Calculated properties

Q: What does SCAN give for Nb3 Si2 Sn2 Ti1 (space group P-6m2, #187)?
A: The calculated E<sub>gap</sub> is 0.00 eV.

Q: What does vdW-DF2 give for strontium metaniobate (SrNb<sub>2</sub>O<sub>6</sub>) (space group P-31m, #162) (under biaxial strain of -2.4% in the (0001) plane)?
A: The calculated E<sub>gap</sub> is 3.83 eV.
When unstrained SrNb2O6 (P21/c) is measured, the band gap is 4.18 eV (powder, UV-vis diffuse reflectance absorption edge).

Q: What does DFT-LDA give for SiTe (space group Cm)?
A: The calculated E<sub>gap</sub> is 0.17 eV.
Experimentally, SiTe (amorphous) has an optical gap of 1.24 eV (mobility edge to mobility edge transition, pump-probe reflectivity).

Task: estimate the DSH result for C14H14B2N2O12Pt (space group P-1) (at 1.5 GPa).
Answer: calculated E<sub>gap</sub> 5.01 eV

Q: What does r2SCAN meta-GGA give for Fe2 Ir1 Rh1 Zr4 (space group P4/mmm, #123)?
A: The calculated E<sub>gap</sub> is 0.00 eV.

Task: estimate the HSE06+D3 result for C<sub>8</sub>H<sub>2</sub>F<sub>4</sub>O<sub>4</sub> (space group C2/m, #12) (at 4.5 GPa).
Answer: calculated E<sub>gap</sub> 5.18 eV

Task: estimate the mBJ result for silver indium telluride (AgInTe<sub>2</sub>) (space group Pca2<sub>1</sub>, #29).
Answer: calculated E<sub>gap</sub> 0.34 eV
As measured, AgInTe2 (I-42d) has a band gap of 1.0 eV (approximate).

Q: What does HSE06 hybrid DFT give for Cd5 Mg2 S1 Te6 (space group Cm, #8) (+1% [010] uniaxial strain)?
A: The calculated E<sub>gap</sub> is 1.78 eV.

Task: estimate the DFT (PBEsol) result for VTi5Al2 (space group R-3m).
Answer: calculated E<sub>gap</sub> 0.00 eV

Task: estimate the SCAN0 result for silicon tetrabromide (SiBr<sub>4</sub>) (space group C2/c, #15) (at 8 GPa).
Answer: calculated E<sub>gap</sub> 6.19 eV

Task: estimate the r2SCAN-L result for Al1 Ca2 Ga1 N2 (space group P4mm, #99).
Answer: calculated E<sub>gap</sub> 0.00 eV

Task: estimate the r2SCAN+rVV10 result for LiYbMn2P2 (space group P-3m1) (remark: not the ground state; doubtful).
Answer: calculated E<sub>gap</sub> 0.00 eV